| formula | space group | system | lab value | functional | calculated smallest direct gap [eV] |
|---|---|---|---|---|---|
| GaBSb₂ | R3m | (112̄0) surface, film 8.0 angstroms in thickness | - | DFT (r2SCAN) | 0.910 |
| ordered In₀.₅Ga₀.₅Se | P3̄m1 | nanosheet, 3 ML | - | PBE0@PBE | 2.098 |
| α-NaFeO2-type potassium bismuth disulfide | - | (101̄0) surface, film 7.2 angstroms in thickness | bulk KBiS2 (alloy, Fm-3m): band gap = 1.23 eV (diffuse reflectance) | HSE06@PBE | 1.055 |
| ordered InSe₀.₅S₀.₅ | Pmn2₁ | (100) surface, film 4.0 angstroms in thickness | - | HSE06@PBE | 2.039 |
| calcium fluoride hydride (CaHF) | F4̄3m | (110) surface, film 9.5 angstroms in thickness | - | PBE+D3(BJ) | 4.437 |
| Sn₃S₂Se₄ | Cm | - | - | PBE+D3(BJ) | 0.696 |
| 2H-tungsten(IV) telluride | - | - | - | rev-vdW-DF2 | 0.976 |
| rutile tin(IV) oxide | P4₂/mnm | (001) surface, film 4.8 angstroms in thickness | bulk SnO2 (rutile, P42/mnm): band gap = 3.8 eV (powder, UV-vis-NIR diffuse reflectance) | HSE06@PBE | 2.265 |
| ordered Sb₂S₁.₅Te₁.₅ | Cm | nanosheet, layer number N = 1 | - | r2SCAN+D3(BJ)-ATM | 1.157 |
| tungsten(IV) oxide (WO₂) | R3m | - | - | HSE06@PBE | 2.241 |
| chalcopyrite AgGaS2 | I-42d | (110) surface, 18.0 Å film | bulk AgGaS2 (I-42d): band gap = 2.62 eV (298 K) | PBE+D3(BJ) | 1.667 |
| Sn4S5Se3 | Pm | - | SnS1.25Se0.75 (alloy, P-3m1): optical gap = 1.71 eV (300 K, piezoreflectance) | PBE+D3(BJ) | 0.834 |